DFT results

Y3AlN4 in Cmmm, Immm ordering, 42% unlike pairs by PET-MAD-S 1.6 (machine-learned potential) => energy relative to the Cmmm order -0.411 meV/atom
Ti2TaVSi4 in Pmm2 by DFT (LDA) (remark: doubtful: it includes the strain energy of another functional's geometry) => formation energy -0.44 eV per atom
rock-salt yttrium monophosphide by PET-OMAD-S (machine-learned potential) => volume 22.0 Å³ per atom; vs experiment: volume 22.69 Å³/atom (diffraction)
ordered Zr0.25Hf0.75O2 in C222 by DFT-PBE => computed band gap 4.24 eV
ordered AlSe0.5S0.5, ultrathin sheet by WC (remark: doubtful) => ionization energy 6.02 eV
α-manganese sulphate, (100) plane strained biaxially by +1.5%, remaining dimensions unchanged by DFT (LDA) => magnetic moment 0.83 μB per atom
ReMoO6 in P2_1/m, under +6.75% shear between [001] and [010] by DFT-PBE => mean distance to the nearest neighbour 1.839 Å, shortest distance from Re to its first shell of neighbours 1.800 Å, longest distance from Re to its first shell of neighbours 2.032 Å
WTiNb2O8 in Pm, [001] axis strained by +1%, remaining dimensions unchanged by WC => density of states within about 0.4 eV of the Fermi level 0.471 states/eV per atom